Calculated properties

At the r2SCAN level, monoclinic Ag₂AuMg₂ in #12 (remark: metallic, and in good metals electrons carry most of the heat) shows a K/G of 2.80, a longitudinal wave velocity of 3.81 km s⁻¹, a vt of 1.87 km s⁻¹, a mean sound velocity vm of 2.10 km s⁻¹, a Debye characteristic temperature of 240 K and an amorphous limit of the lattice thermal conductivity of 0.62 W/(m·K).
At the r2SCAN level, K2C2O4 in Pbam shows an EFG tensor eigenvalue Vzz for K of 0.93 ×10²¹ V/m², an EFG asymmetry (K) of 0.24, an abs(CQ) for K of 1.35 MHz, a highest nuclear quadrupole resonance frequency of potassium of 0.683 MHz, an EFG tensor eigenvalue Vzz for C of 3.88 ×10²¹ V/m² and an EFG asymmetry (C) of 0.19.
At the r2SCAN level, monoclinic MgRhSi₂Y in #12 shows an electronic density of states at the Fermi level N(EF) of 0.41 per eV per atom.
At the r²SCAN+rVV10 level, orthorhombic AuCsS in #63 shows a modulus of rigidity of 8.2 GPa, a tensile modulus of 21.6 GPa, a ν of 0.31, a crystal density of 6.21 g/cm^3, an incompressibility K of 19.1 GPa and a universal anisotropy factor AU of 4.4.
According to r²SCAN+U, Ni2PaRuO8 in Cmmm has a Js of 0.25 T and a degree of spin polarisation at the Fermi energy of -59 %.
According to r2SCAN, tetragonal AgAuY in #107 has a bulk resistivity times mean free path along the axis where the product is largest of 17.0 ×10⁻¹⁶ Ω m².
As measured, AgInTe2 (I-42d) has a bulk modulus of 34.01 GPa (powder). At the r²SCAN+rVV10 level, tetragonal silver indium telluride (AgInTe₂) in #122 shows an incompressibility of 45 GPa.
According to r2SCAN, shandite-type Pb₂Rh₃S₂ has an electronic density of states at the Fermi level N(EF) of 0.50 per eV per atom.
At the r²SCAN+rVV10 level, orthorhombic GeLa₃Se₂ in #71 shows a modulus of rigidity of 40.0 GPa, a tensile modulus of 101 GPa, a ν of 0.26, a crystal density of 6.15 g/cm^3, an incompressibility K of 68.8 GPa and a universal anisotropy factor AU of 1.5.
According to r2SCAN, n = 3 Ruddlesden–Popper O₁₀Sr₄Ti₃ has a modulus of rigidity of 99.1 GPa, a tensile modulus of 247 GPa, a ν of 0.25, a crystal density of 5.06 g/cm^3, an incompressibility K of 162 GPa and a universal anisotropy factor AU of 0.04.
According to r2SCAN, hexagonal Al₃CoLa₃Sn₂ in #189 has a DOS at the Fermi level (SOC included) of 0.41 per eV per atom.
According to r2SCAN, tetragonal AlMoP in #107 has an abs(CQ) for Al of 8.35 MHz, a highest nuclear quadrupole resonance frequency of aluminum of 2.51 MHz, an EFG tensor eigenvalue Vzz for P of 3.48 ×10²¹ V/m² and an EFG asymmetry (P) of 0.00.